Simulation summary

formula & space group & system & measured & method & remark & result \\
\hline
tetragonal HgCd$_4$Te$_5$ & No. 82 & temperature: 300 & - & r²SCAN & - & lattice contribution to the thermal conductivity at 300 K, maximized over direction (Boltzmann equation, r2SCAN functional) 1.64 W/m-K; κ$_L$ (avg., isotopically pure, 300 K, r2SCAN-BTE) 1.57 W/m-K; relative weight of four-phonon processes in the scattering of heat-conducting phonons at 300 K (r2SCAN Boltzmann transport) 26.3 %; phonon mean free path at which the normalized cumulative κ$_L$ reaches 0.5 (BTE with r2SCAN, T = 300 K) 99.7 nm; phononic thermal conductivity κ$_{ph}$ parallel to the crystallographic a axis at 300 K from the BTE at the r2SCAN level 1.64 W/m-K; lattice thermal conductivity along the b axis at 300 K (BTE, r2SCAN) 1.64 W/m-K \\
rhombohedral SrBON & No. 167 & - & - & r2SCAN, of the electrons alone, at long wavelengths & - & refractive index anisotropy (Δn) 0.151; refr. index 1.891 \\
Ag2CuAsS4 & Pc & - & - & r2SCAN+rVV10 & - & bulk modulus B$_0$ 68 GPa \\
double perovskite barium indium tantalate & - & - & - & r²SCAN & - & ρ 7.72 g/cm3; energy above the convex hull of competing phases -71 meV per atom; atomisation energy per atom 6.11 eV atom⁻¹ \\
CdGaSbS & Pmn21 & temperature: 300, bands: hse06, carriers: holes, doping: 19 & - & strained cells' levels (r2SCAN, without spin-orbit coupling) & - & deformation potential constant for holes 3.0 eV \\
Ti4O7 & P-1 & - & volume = 10.57 Å³/atom (diffraction) & r²SCAN & - & atomic volume 10.6 Å³/atom \\
monoclinic NiRh$_3$O$_6$ & No. 10 & - & - & r²SCAN & - & atomic volume 10.7 Å³/atom \\
(213) kesterite AgCuZnSnSe$_4$ surface & - & - & - & r²SCAN & may be polar & surface energy σ 0.43 J/m^2 \\
Sc2ZnGe2 & P4/mbm & - & - & r²SCAN & - & atomic volume 18.1 Å³/atom \\
cubic Tb$_6$ScS$_8$ & No. 225 & - & - & r²SCAN & - & atomic volume 22.2 Å³/atom \\
monoclinic Rb$_2$W$_2$O$_7$ (rubidium ditungstate) & No. 14 & - & - & r2SCANh & without LO-TO splitting & top zone-centre optical mode 932 1/cm \\
monoclinic Ca$_2$PtAg & No. 11 & - & - & phonons alone in r2SCAN, at 300 K & - & electron mean free path λ at 300 K (r2SCAN) 20.9 nm \\